Simulation summary

SevenNet-l3i5+D3(BJ) (machine-learned potential) gives ScCu2AlO4 in P-3m1 a G_VRH of 50.46 GPa, a Young's modulus (Voigt–Reuss–Hill average) of 136.7 GPa, a C11 of 210.8 GPa, a C12 of 85.93 GPa, a C13 of 104.3 GPa and a C33 of 500.4 GPa.

PET-OMat-S+D3(BJ) (machine-learned potential) predicts that Ga8Te2Se3S3 in P3m1 has a G_VRH of 18.68 GPa, a Young's modulus (Voigt–Reuss–Hill average) of 46.58 GPa, a C11 of 86.74 GPa, a C12 of 24.06 GPa, a C13 of 11.00 GPa and a C33 of 37.52 GPa.

PBEsol+D3(BJ) predicts that InAlAs2 in P3m1 has a G_VRH of 31.39 GPa, a Young's modulus (Voigt–Reuss–Hill average) of 81.54 GPa, a C11 of 112.8 GPa, a C12 of 49.78 GPa and a C13 of 36.95 GPa.

MACE-MPA-0 (machine-learned potential) gives Sr2TiNbO6 in P4/mmm a G_VRH of 89.23 GPa, a Young's modulus (Voigt–Reuss–Hill average) of 227.5 GPa, a C11 of 283.6 GPa, a C12 of 124.1 GPa, a C13 of 94.31 GPa and a C33 of 322.2 GPa.

In experiments on MnFeCoNi (Fm-3m), the shear modulus is 77 GPa (polycrystal). MEAM (force field) predicts that MnFeCoNi in Pmm2 has a G_VRH of 68.90 GPa and a Young's modulus (Voigt–Reuss–Hill average) of 184.1 GPa.

GGA-PBEsol predicts that LiAsSe2 in R-3m has a G_VRH of 32.26 GPa, a Young's modulus (Voigt–Reuss–Hill average) of 79.16 GPa, a C11 of 110.3 GPa, a C12 of 26.74 GPa and a C13 of 25.29 GPa.

SevenNet-0+D3(BJ) (machine-learned potential) gives LiAgAu2Cl8 in P-1 a G_VRH of 4.47 GPa and a Young's modulus (Voigt–Reuss–Hill average) of 12.20 GPa.

SevenNet-0 (machine-learned potential) predicts that Ba2PbZr3O9 in P4/mmm has a G_VRH of 78.97 GPa, a Young's modulus (Voigt–Reuss–Hill average) of 202.3 GPa, a C11 of 282.5 GPa, a C12 of 91.57 GPa, a C13 of 88.42 GPa and a C33 of 283.4 GPa.

MACE-MPA-0 (machine-learned potential) gives Lu2GaAlO6 in C2/m a G_VRH of 83.23 GPa and a Young's modulus (Voigt–Reuss–Hill average) of 215.9 GPa.

Measurements on BaMoO3 (Pm-3m) find a shear modulus of 94 GPa (cubic perovskite). PET-MAD-S 1.6 (machine-learned potential) predicts that cubic perovskite BaMoO3 has a G_VRH of 89.77 GPa, a Young's modulus (Voigt–Reuss–Hill average) of 228.2 GPa, a C11 of 290.5 GPa, a C12 of 103.8 GPa, a C44 of 87.46 GPa and a polycrystalline Poisson's ratio ν (Hill average) of 0.271.

Measurements on Si3N4 (hexagonal) find a Young's modulus of 320 GPa (ceramic). Measurements on Si3N4 (phase not stated) find a shear modulus of 122 GPa (ceramic, hot-pressed, ultrasonic pulse). GGA-PBE predicts that willemite-II trisilicon tetranitride has a G_VRH of 149.4 GPa, a Young's modulus (Voigt–Reuss–Hill average) of 374.2 GPa, a C11 of 371.8 GPa, a C12 of 192.1 GPa and a C44 of 210.0 GPa.

MACE-MPA-0+D3(BJ) (machine-learned potential) predicts that YLuO3 in R32 has a G_VRH of 69.56 GPa, a Young's modulus (Voigt–Reuss–Hill average) of 180.6 GPa, a C11 of 270.5 GPa, a C12 of 134.6 GPa, a C13 of 93.03 GPa and a C33 of 193.9 GPa.

EAM (force field) gives FeCu3 in P4/mmm (remark: doubtful) a G_VRH of 40.47 GPa, a Young's modulus (Voigt–Reuss–Hill average) of 110.0 GPa, a polycrystalline Poisson's ratio ν (Hill average) of 0.359, an aggregate compressional wave velocity VP of 4.631 km/s, a transverse wave speed cT in a polycrystalline solid of 2.172 km/s and an elastic-constant Debye temperature TD of 318.6 K.

r2SCAN+D4 gives zinc-blende magnesium telluride a G_VRH of 13.55 GPa, a Young's modulus (Voigt–Reuss–Hill average) of 36.42 GPa, a C11 of 49.46 GPa, a C12 of 33.48 GPa and a C44 of 19.30 GPa.

PET-OMat-S (machine-learned potential) gives Ge9C in Imm2 a G_VRH of 48.40 GPa and a Young's modulus (Voigt–Reuss–Hill average) of 116.4 GPa.

SevenNet-0 (machine-learned potential) predicts that MoGeO4 in Cmmm (remark: doubtful: it relaxed to a cell whose proportions differ from the given one's by over 8%) has a G_VRH of 62.84 GPa, a Young's modulus (Voigt–Reuss–Hill average) of 170.9 GPa, a polycrystalline Poisson's ratio ν (Hill average) of 0.360, an aggregate compressional wave velocity VP of 6.989 km/s, a transverse wave speed cT in a polycrystalline solid of 3.268 km/s and an elastic-constant Debye temperature TD of 493.4 K.

SevenNet-l3i5 (machine-learned potential) predicts that RbSbP2 in Fd-3m has a G_VRH of 23.67 GPa, a Young's modulus (Voigt–Reuss–Hill average) of 66.45 GPa, a C11 of 132.3 GPa, a C12 of 106.2 GPa and a C44 of 35.25 GPa.

MACE-MPA-0 (machine-learned potential) predicts that KScZr2O6 in Amm2 has a G_VRH of 30.74 GPa, a Young's modulus (Voigt–Reuss–Hill average) of 85.02 GPa, a polycrystalline Poisson's ratio ν (Hill average) of 0.383, an aggregate compressional wave velocity VP of 6.302 km/s, a transverse wave speed cT in a polycrystalline solid of 2.746 km/s and an elastic-constant Debye temperature TD of 376.3 K.

As measured, Sb2Te3 (R-3m) at ambient pressure has a shear modulus of 18 GPa (polycrystal, 300 K, resonant ultrasound) and a Young's modulus of 45 GPa (polycrystal, 300 K, resonant ultrasound). PBE+D3(BJ) predicts that diantimony tritelluride in R-3m (pressurized to 4.5 GPa) has a G_VRH of 35.26 GPa, a Young's modulus (Voigt–Reuss–Hill average) of 89.83 GPa, a C11 of 108.5 GPa, a C12 of 30.96 GPa, a C13 of 55.03 GPa and a C33 of 97.73 GPa.

MACE-MPA-0 (machine-learned potential) gives Bi2O2Te in I4/mmm a G_VRH of 32.59 GPa, a Young's modulus (Voigt–Reuss–Hill average) of 86.92 GPa, a C11 of 142.8 GPa, a C12 of 79.32 GPa, a C13 of 60.24 GPa and a C33 of 110.6 GPa.

PET-MAD-S 1.6 (machine-learned potential) predicts that In2AlAs2Sb in I-4m2 has a G_VRH of 27.58 GPa, a Young's modulus (Voigt–Reuss–Hill average) of 71.13 GPa, a C11 of 97.65 GPa, a C12 of 28.34 GPa, a C13 of 43.71 GPa and a C33 of 80.80 GPa.

GGA-PBEsol predicts that In2GaAlSe6 in P-6m2 has a G_VRH of 19.19 GPa, a Young's modulus (Voigt–Reuss–Hill average) of 52.32 GPa, a C11 of 85.72 GPa, a C12 of 68.82 GPa, a C13 of 36.37 GPa and a C33 of 119.5 GPa.

MACE-MPA-0 (machine-learned potential) gives Sc2PbSnO6 in Pmn2_1 a G_VRH of 61.50 GPa and a Young's modulus (Voigt–Reuss–Hill average) of 160.9 GPa.

PET-MAD-S 1.6 (machine-learned potential) gives Al3P2As in P3m1 a G_VRH of 44.79 GPa, a Young's modulus (Voigt–Reuss–Hill average) of 112.2 GPa, a C11 of 143.7 GPa, a C12 of 45.63 GPa, a C13 of 36.32 GPa and a C33 of 154.5 GPa.

MACE-MPA-0 (machine-learned potential) gives Ca4Mg7Zn in Amm2 a G_VRH of 17.73 GPa and a Young's modulus (Voigt–Reuss–Hill average) of 44.71 GPa.

PET-MAD-S 1.6 (machine-learned potential) gives GaAl2As3 in P3m1 (fixed GaAl2P3 cell) a G_VRH of 41.13 GPa, a Young's modulus (Voigt–Reuss–Hill average) of 109.8 GPa, a C11 of 176.6 GPa, a C12 of 82.87 GPa, a C13 of 72.37 GPa and a C33 of 187.1 GPa.

PET-OMat-S (machine-learned potential) predicts that Mn3Co2RuGe6 in Cmmm has a G_VRH of 85.22 GPa, a Young's modulus (Voigt–Reuss–Hill average) of 213.6 GPa, a polycrystalline Poisson's ratio ν (Hill average) of 0.253, an aggregate compressional wave velocity VP of 5.840 km/s, a transverse wave speed cT in a polycrystalline solid of 3.357 km/s and an elastic-constant Debye temperature TD of 450.1 K.

PET-OMat-S (machine-learned potential) predicts that NiPb2 in Pnnm has a G_VRH of 18.20 GPa, a Young's modulus (Voigt–Reuss–Hill average) of 48.62 GPa, a polycrystalline Poisson's ratio ν (Hill average) of 0.336, an aggregate compressional wave velocity VP of 2.605 km/s, a transverse wave speed cT in a polycrystalline solid of 1.295 km/s and an elastic-constant Debye temperature TD of 149.7 K.

MACE-MPA-0 (machine-learned potential) gives Y3AlO6 in R3 a G_VRH of 68.28 GPa, a Young's modulus (Voigt–Reuss–Hill average) of 177.9 GPa, a C11 of 277.1 GPa, a C12 of 136.6 GPa, a C13 of 92.48 GPa and a C33 of 194.4 GPa.

rigid-ion Morse (force field) predicts that NiMgTi2O6 in R3 has a G_VRH of 80.95 GPa, a Young's modulus (Voigt–Reuss–Hill average) of 209.5 GPa, a C11 of 330.6 GPa, a C12 of 131.0 GPa, a C13 of 84.80 GPa and a C33 of 277.5 GPa.

Stillinger-Weber (force field) predicts that Zn4SSe2Te in Ama2 has a G_VRH of 33.11 GPa, a Young's modulus (Voigt–Reuss–Hill average) of 86.65 GPa, a maximum zone-centre phonon frequency ω_max of the modelled cell of 421.4 cm^-1 and a total energy with respect to the I-4-ordered phase of 2.758 meV/atom.

EAM (force field) predicts that CoMg2 in P-3m1 has a G_VRH of 22.25 GPa, a Young's modulus (Voigt–Reuss–Hill average) of 59.57 GPa, a C11 of 105.0 GPa, a C12 of 48.03 GPa, a C13 of 33.84 GPa and a C33 of 113.5 GPa.